Compound, Space group, System, Theory, Remark, Volume [Å³ per atom], experiment
wurtzite germanium carbide, "P6_3mc, #186", -, GFN1-xTB (tight binding), -, 12.4, -
WTi3CN, Amm2, -, HSE06, -, 12.3, -
cubic FeLaRa2O6, "Fm-3m, #225", -, PBEsol, not the ground state, 14.8, -
tetragonal GaZnMg4, "P4/mmm, #123", -, HSE06, -, 20.2, -
β-cristobalite silica, "I-42d, #122", -0.8% biaxial strain in the (001) plane, r2SCAN, -, 14.8, unstrained SiO2 (P3121): volume 12.58 Å³/atom (diffraction)
rhombohedral Al2Ir3Zr2, "R-3m, #166", -, PBEsol, -, 17.2, -
SiGe9, R3m, -, MACE-MPA-0 (machine-learned potential), -, 23.0, -
trigonal Zn2SrP2, "P-3m1, #164", at 12 GPa, PBEsol, -, 17.5, -
tetragonal Pt2YLaB2N2, "P4mm, #99", -, PBEsol, -, 13.5, -
Cu2CdSiSe4, Pmn21, +3% uniaxial strain along [010], HSE06, -, 23.0, -
rhombohedral AuRb2Cs3Sb2, "R-3m, #166", -, PBEsol, -, 41.5, -
Ti3IrAgIn3, P-6, -, HSE06, -, 18.4, -
monoclinic VCa5O6, "C2/m, #12", -1% uniaxial strain along [010], PBEsol, not the ground state, 12.6, -
orthorhombic Ge5Si2C, "Cmm2, #35", -, LDA, -, 18.1, -
Cu2ZnSiTe4, I-4, -, r2SCAN+rVV10, -, 26.2, -
Cd2ZnSeTe2, I-4m2, -, HSE06, -, 31.0, -